{"compound": "FeTa2", "space_group": "P-3m1, no. 164", "method": "r2SCAN", "Fe-projected spin moment magnitude from a calculation with spin-orbit coupling [μB]": 1.99}
{"compound": "F6PbPdRb", "space_group": "Imma, no. 74", "method": "r2SCAN", "average Bader charge of Rb [e]": 0.93, "average Bader charge of Pb [e]": 1.62, "average Bader charge of Pd [e]": 1.59, "average Bader charge of F [e]": -0.69}
{"compound": "Au6Hf2Zn", "space_group": "C2/m, no. 12", "method": "r2SCAN", "absorptive part ε2 of the interband dielectric function averaged from 800 to 2500 nm": 30}
{"compound": "Fe5Hf3P4", "space_group": "Pm, no. 6", "method": "r2SCAN", "net spin moment [μB per atom]": 0.00}
{"compound": "C6H14N2", "space_group": "P21/c, no. 14", "method": "r2SCAN+rVV10 shifted to the HSE06 gap", "photon energy hν at the 1 per micron onset of direct absorption [eV]": 5.91, "calculated optical absorption onset relative to Eg [eV]": 0.02, "photon energy hν at the 10 per micron onset of direct absorption [eV]": 6.02, "coefficient of direct absorption for 589 nm light [per μm]": 0.00, "maximum theoretical PV efficiency for a 0.5-micrometer-thick absorber (direct absorption only) [%]": 0.0}
{"compound": "Bi2In4Sn3", "space_group": "C2/m, no. 12", "method": "r2SCAN+rVV10", "DOS at the Fermi level [per eV per atom]": 0.48}
{"compound": "NiGa", "space_group": "P6/mmm", "lab value": "NiGa (Pm-3m): volume = 12.02 Å³/atom (diffraction)", "method": "r2SCAN", "cell volume per atom [Å3/atom]": 13.9}
{"compound": "NiSbZr", "space_group": "Pnma, no. 62", "method": "r2SCAN", "optical absorption per unit volume of a small spherical particle in water between 400 and 700 nm [μm²/μm³]": 14, "optical absorption per unit volume of a small spherical particle in water between 700 and 1350 nm [μm²/μm³]": 5.5}
{"compound": "Mg2Pd6Ag", "space_group": "P42/mnm", "method": "r2SCAN", "4d-projected electron count per Pd site in the occupied bands": 9.5, "occupied Pd 4d band center relative to the Fermi level [eV]": -2.40, "4d-projected electron count per Ag site in the occupied bands": 9.8, "occupied Ag 4d band center relative to the Fermi level [eV]": -4.70}
{"compound": "Ca2La4O18Ti5", "space_group": "R-3m, no. 166", "method": "HSE06", "calculated smallest valence-to-conduction band separation at the same k-point [eV]": 3.87, "bandgap calculated with spin–orbit coupling (SOC) [eV]": 3.86}
{"compound": "As2CuLa", "space_group": "P4/nmm, no. 129", "method": "r2SCAN", "occupied As 4s band center relative to the Fermi level [eV]": -10.71, "4p-projected electron count per As site in the occupied bands": 3.7, "occupied As 4p band center relative to the Fermi level [eV]": -2.86}
{"compound": "AlIrLiTa", "space_group": "F-43m, no. 216", "method": "r2SCAN", "conduction-band density-of-states effective mass [m0]": 0.75, "effective conduction band density of states (300 K) [per cm³]": 1.6e+19, "splitting between the lowest and second-lowest conduction bands [eV]": 1.16, "hole eff. mass [m0]": 0.33, "density of states effective mass of holes [m0]": 1.1, "valence band effective density of states Nv at 300 K [per cm³]": 2.7e+19}
{"compound": "RbLaW2O8", "space_group": "C2/m", "method": "r2SCAN", "C11 [GPa]": 139, "C12 [GPa]": 75.9, "C13 [GPa]": 55.3, "C22 [GPa]": 161, "C23 [GPa]": 58.9, "C33 [GPa]": 164}
{"compound": "CFe3Mo3", "space_group": "Fd-3m, no. 227", "method": "r2SCAN", "intraband plasma frequency [eV]": 2.72, "root mean square (RMS) electron velocity on the Fermi surface [×10⁵ m/s]": 2.09, "product of electrical resistivity ρ and carrier mean free path λ [×10⁻¹⁶ Ω m²]": 15.2, "spin polarization of the current [%]": 1}
{"compound": "Ca5Mg6Sc", "space_group": "Immm, no. 71", "method": "r2SCAN", "wavelength of the reflectance dip [nm]": 470, "reflectivity at the dip [%]": 52}
{"compound": "Ca2MnAs2", "space_group": "Ibam", "method": "r2SCAN shifted to the HSE06 gap", "n(0)": 2.92, "ε∞": 8.50, "n at 589 nm": 3.60, "long-wavelength birefringence": 0.140, "birefringence Δn at 589 nm": 0.308, "photon energy hν at the 1 per micron onset of direct absorption [eV]": 2.20}